First-principles data

With DFT-LDA, we obtain for perovskite TaKO₃ (+3% uniaxial strain along [110]) a lowest optical-branch frequency at the BZ center (negative for an imaginary mode) of -35.96 1/cm, a ⟨ε∞⟩ of 5.515 and an orientationally averaged refractive index in the long-wavelength limit of 2.348. As measured, unstrained TaKO3 (Pm-3m) has an electronic permittivity of 4.3 (single crystal, infrared reflectivity). As measured, unstrained TaKO3 (cubic perovskite, Pm-3m) has a refractive index of 2.24 (at 633 nm, 298 K).
With DFT (PBE), we obtain for SnRuSr₂O₆ in No. 12 (+2% uniaxial strain along [001]) a density of states within about 0.2 eV of the Fermi energy of 0.503 states/eV per atom, an electron spin polarization in an energy window around EF of -99.79 %, a largest single-site spin moment (m_max) of 1.397 μB, an E_strained − E_unstrained of 3.078 meV/atom and a uniaxial stress σ (positive in tension) of 3.921 GPa.
With MACE-MPA-0 (machine-learned potential), we obtain for Li2SbNbO6 in R-3 a lowest optical-branch frequency at the BZ center (negative for an imaginary mode) of 140.0 1/cm.
With PET-MAD-S 1.6 (machine-learned potential), we obtain for ordered Cs₀.₅Rb₀.₅GeCl₃ in No. 6 a ΔHf of -1.53 eV per atom.
With PET-OMAD-S (machine-learned potential), we obtain for Mg₃Cd₃SSe₅ in No. 156 (remark: without LO-TO splitting) a highest Γ-point phonon frequency of 348 1/cm.
With DFT (PBEsol), we obtain for wurtzite InAs in No. 186 (+2.4% biaxial strain in the (11-20) plane) a volume per atom of 29.0 Å³ per atom. In the lab, unstrained InAs (F-43m) shows a volume of 27.79 Å³/atom (diffraction).
Calculations on h-BN (+3.38% shear strain between [11-20] and [1-100]) with HSE06 hybrid DFT yield a computed electronic band gap of 4.74 eV. Measurements on unstrained BN (hexagonal, P63/mmc) find a band gap of 5.9 eV (direct).
Calculations on ThB₁₂ in No. 225 (+1.2% biaxial strain in the (111) plane) with DFT-LDA yield a density of states within about 0.4 eV of the Fermi energy of 0.132 states/eV per atom, an E_strained − E_unstrained of 4.566 meV/atom and an average in-plane normal stress (+ tensile, − compressive) of 7.313 GPa.